Task: estimate the DFT (r2SCAN) result for tetragonal GaInLi₂Se₄ (space group I4̄, #82) (at 3 GPa).
Answer: lattice constant a 5.768 Å, lattice constant c 11.13 Å, density 4.613 g/cm³, mean distance to the nearest neighbour 2.429 Å, shortest distance from In to its first shell of neighbours 2.567 Å and longest distance from In to its first shell of neighbours 2.567 Å

Task: estimate the DFT (r2SCAN) result for hexagonal BaIn₂ (space group P6/mmm, #191).
Answer: elastic Debye temperature 195.0 K

Q: What does PBEsol+SOC give for tetragonal AuLiNi₆Pt₄ (space group I4/mmm, #139)?
A: The magnetic moment is 0.30 μB per atom.

Q: What does PET-OMat-S (machine-learned potential) give for Ti3Zn2Ga (space group P4/mmm)?
A: The shear modulus (Hill average) is 44.80 GPa, the Young's modulus (Hill average) is 118.0 GPa, the elastic constant C11 is 133.2 GPa, the elastic constant C12 is 90.94 GPa, the elastic constant C13 is 94.55 GPa and the elastic constant C33 is 137.4 GPa.

Q: What does DFT (PBEsol) give for rhombohedral CdPb₄STe₄ (space group R3̄m, #166)?
A: The volume is 30.4 Å³ per atom.

Task: estimate the DFT (r2SCAN) result for tetragonal AlAuS₄Sn (space group I4̄, #82).
Answer: calculated smallest direct gap 1.503 eV

Q: What does DFT (r2SCAN) give for rhombohedral BaO₃Ti (space group R3m, #160)?
A: The volume is 13.0 Å³ per atom.
Measurements on it find a volume of 12.84 Å³/atom (diffraction).

Q: What does DFT (PBEsol) give for chalcopyrite CuInSe₂ (ε_[110] = -0.8%, uniaxial)?
A: The lowest optical phonon at the zone centre (negative if imaginary) is 56.23 cm⁻¹, the mean lattice thermal conductivity at 300 K is 7.644 W/(m K), the lattice thermal conductivity across the c axis at 300 K is 7.582 W/(m K), the lattice thermal conductivity along the c axis at 300 K is 7.766 W/(m K) and the mean lattice thermal conductivity at 300 K with a single isotope of each element is 7.708 W/(m K).
In the lab, unstrained CuInSe2 (I-42d) shows a thermal conductivity of 0.086 W/(cm K) (273 K) and a thermal conductivity of 4.6 W/(m K) (300 K). In the lab, unstrained CuInSe2 (chalcopyrite, I-42d) shows a thermal conductivity of 3.7 W/(m K) (300 K).

Task: estimate the DFT (r2SCAN) result for tetragonal Na₂SiTe₄Zn (space group I4̄, #82).
Answer: lowest optical phonon at the zone centre (negative if imaginary) 34.68 cm⁻¹

Task: estimate the r2SCAN+D3(BJ) result for monoclinic Hg₂SSe₃Te₂ (space group Cm, #8).
Answer: highest zone-centre vibration of the computed cell 305.6 cm⁻¹

Task: estimate the HSE03+SOC result for W2GeSi3 (space group C2).
Answer: calculated band gap 0.00 eV

Task: estimate the DFT (r2SCAN) result for CrB-type BV (remark: without LO-TO splitting).
Answer: highest zone-center phonon 792 cm⁻¹